DFT results

crystal; symmetry; system; functional; calculated Eg^dir [eV]; lab value
hafnon (hafnium(IV) silicate); -; -; PBE0@PBE; 8.581; -
LiCa4GaAs4(0 1 0); Cm, #8; 6.4 Å film; HSE06@PBE; 0.976; -
AuBr; P42/ncm; -; HSE06@PBE; 2.454; -
rhombohedral BiAlO3(11-20); -; 5.4 Å film; HSE06@PBE; 3.708; -
Al3As2Sb(11-20); P3m1, #156; 4.1 Å film; HSE06@PBE; 2.541; -
BiAsSeTe2; R3m; sheet, 3 layers; HSE06@PBE; 0.556; -
Sn2GeSeTe2(0 1 0); P21/m, #11; 6.5 Å film; HSE06@PBE; 1.139; -
GaAlN2(11-20); P3m1, #156; 6.3 Å film; PBE+D3(BJ); 2.288; -
Cd2SSe(11-20); R3m, #160; 6.3 Å film; DFT-PBEsol; 1.595; -
AlBN2; P3m1, #156; -; DFT-r2SCAN; 5.619; -
SiO2; Pna21; (010) surface, 14.1 Å film; HSE06@PBE; 5.751; bulk SiO2 (P42/mnm): optical gap = 8.75 eV (single crystal, 290 K, optical absorption threshold)
Ga3NPAs(0 1 0); Cm, #8; 7.3 Å film; DFT-PBEsol; 1.568; -
hexagonal cadmium(II) telluride(11-20); -; 13.8 Å film; PBE0@PBE; 2.668; CdTe (P63mc): band gap = 1.47 eV (film, UV-Vis absorption)
bcc quicksilver(0 0 1); -; 9.4 Å film; DFT-PBE; 1.679; -
Ge3Si(10-10); P63mc, #186; 10.4 Å film, hydrogen-capped; HSE06@PBE; 1.443; -
SnGeSeTe; Pmc21, #26; -; DFT-PBE; 0.688; -